First-principles data

Formula & Symmetry & System & Method & Volume [Å³/atom] & experiment \\
\hline
rhombohedral Hf1 N4 Nb1 Zr2 & R3m & uniaxial strain ∥ [0001]: -0.75% & DFT (r2SCAN) & 12 & - \\
LaAgSTe & P21/c & -1.6% biaxial strain in the (010) plane & DFT (LDA) & 24 & - \\
tetragonal As2 Eu1 Ni2 & I4/mmm & - & DFT (PBE) & 17 & - \\
cubic Co3 La1 O12 Rh4 & Im-3 & - & PBE+U & 11 & - \\
trigonal Al1 B1 N1 P1 & P3m1 & ε_biax = +2% in the (0001) plane & PW91 & 12 & - \\
trigonal Al1 As1 P1 Tl1 & P3m1 & - & DFT (PBEsol) & 25 & - \\
ZrO2 & Pca21 & -2% biaxial strain in the (001) plane & DFT (r2SCAN) & 11 & unstrained ZrO2 (Pca21): volume = 11.28 Å³/atom (diffraction) \\
Co6AsP & C2 & -1.5% biaxial strain in the (010) plane & DFT (PBEsol) & 11 & - \\
α-Li2O & - & ε_biax = +3.6% in the (110) plane & DFT (r2SCAN) & 8 & unstrained Li2O (Fm-3m): volume = 8.19 Å³/atom (diffraction) \\
cubic CdF2 & - & - & DFT (LDA) & 12 & volume = 13.03 Å³/atom (diffraction) \\
Li2NbSbO6 & R3 & - & MACE-MPA-0 (machine-learned potential) & 12 & - \\
tetragonal K2 Nb1 O6 Ta1 & P4mm & uniaxial strain ∥ [100]: +0.75% & PET-MAD-S 1.6 (machine-learned potential) & 13 & - \\
rhombohedral C3 Pb2 Si3 Sn2 & R3m & pressurized to 12 GPa & DFT (PBEsol) & 17 & - \\
tetragonal Br4 C1 Ca4 & I4/mmm & - & DFT (PBEsol) & 24 & - \\
Ge3Si & P-4m2 & - & GFN1-xTB (tight binding) & 24 & - \\
rhombohedral Hg1 Se1 Te1 Zn1 & R3m & - & DFT (PBE) & 30 & - \\
Ru2GeSi & P21 & +1.5% uniaxial strain along [100] & DFT (PBEsol) & 14 & - \\
monoclinic C3 Ta2 Zr1 & C2/m & atomic ordering with C2/m symmetry & DFT (PBE) & 12 & - \\
beta-V2H & C2/m & ε_biax = -3% in the (001) plane & PET-MAD-S 1.6 (machine-learned potential) & 9 & - \\
monoclinic Cr1 Na1 O2 & C2/m & - & DFT (LDA) & 10 & - \\
trigonal As2 Mg1 Sn1 & P3m1 & - & DFT (LDA) & 27 & - \\
rhombohedral Al1 In1 S3 & R3c & ε_biax = -1% in the (0001) plane & DFT (PBEsol) & 19 & - \\
GaB5N5P & Cm & - & PBE+D3(BJ) & 12 & - \\
tetragonal HfO2 & - & - & DFT (PBE) & 11 & HfO2 (P21/c): volume = 11.53 Å³/atom (diffraction) \\
orthorhombic Ba2 O9 Sr1 Ti3 & Cmmm & - & DFT (PBEsol) & 12 & - \\
1T-SnSSe & - & - & PBE+D3(BJ) & 24 & - \\
tetragonal Pb2 Pd1 & I4/mcm & ε_biax = -0.5% in the (001) plane & PET-OMat-S (machine-learned potential) & 24 & unstrained Pb2 Pd1 (I4/mcm): volume = 22.95 Å³/atom (diffraction) \\
orthorhombic Ge2 Pb1 Se3 & Immm & - & SevenNet-l3i5 (machine-learned potential) & 25 & - \\
PbSiBi2 & R3m & - & vdW-DF-C09 & 32 & - \\
rhombohedral As1 B1 Bi1 In1 & R3m & - & DFT (PBE) & 25 & - \\
orthorhombic Si4 Ti3 V1 & Pmmm & ε_biax = -3% in the (010) plane & MACE-MPA-0 (machine-learned potential) & 14 & - \\
trigonal Ir1 Ni2 Pt2 Si4 & P3m1 & - & MACE-MPA-0 (machine-learned potential) & 15 & - \\